Calculated properties

Within RPBE, titanite-type CaSi2O5 (space group C2/c, No. 15) is found to have a cell volume per atom of 10.6 A^3/atom. Measurements on it find a volume of 10.00 Å³/atom (diffraction).
Within HSE06 with spin-orbit coupling, nantokite (CuCl) (on the r2SCAN structure) is found to have a calculated smallest direct band-gap energy E_g,dir of 2.35 eV. Measurements on CuCl (F-43m) find a band gap of 3.4 eV (zincblende).
Within revTPSS, wüstite (FeO) is found to have a cell volume per atom of 9.5 A^3/atom. In experiments on FeO (Fm-3m), the volume is 10.12 Å³/atom (298 K, diffraction).
delafossite CoPdO2 (space group R-3m) was studied in RPBE, where its ΔH_f equals -0.69 eV atom⁻¹.
Within r2SCAN with independent particles and HSE06's gap, where absorption reaches 1 per μm, skutterudite CoAs3 (on the r2SCAN structure) is found to have a calculated optical band gap of 0.71 eV. As measured, it has a band gap of 0.25 eV (thermal gap, approximate).
Within B3LYP, AgAsSe2 (space group R-3m, No. 166) is found to have a cell volume per atom of 23.1 A^3/atom. As measured, it has a volume of 22.54 Å³/atom (diffraction).
Within r²SCAN, NaH (space group Fm-3m) is found to have a ΔH_f of -0.28 eV atom⁻¹. Experiment gives NaH (Fm-3m) a formation enthalpy of -56.6 kJ/mol (NaCl type, 298 K).
GaNb4S8 (space group F-43m, No. 216) was studied in LDA, where its cell volume per atom equals 18.3 A^3/atom. Measurements on it find a volume of 19.15 Å³/atom (50 K, diffraction).
Within PBE+U, YbVO4 (space group I41/amd) is found to have a total magnetic moment per atom of 0.17 Bohr magnetons per atom.
B1 BaS (on the r2SCAN+rVV10 structure) was studied in RPA, where its B_0 equals 48 GPa. When it is measured, the bulk modulus is 55.1 GPa (powder, isothermal, pressure derivative assumed 5.5, static compression).
C15 LuRh2 was studied in revPBE+D3, where its cell length a equals 7.368 Å. Experiment gives it a = 7.416 Å (diffraction).
cubic Laves phase CePt2 was studied in LDA, where its m_spin(Ce) equals 0.49 Bohr magnetons.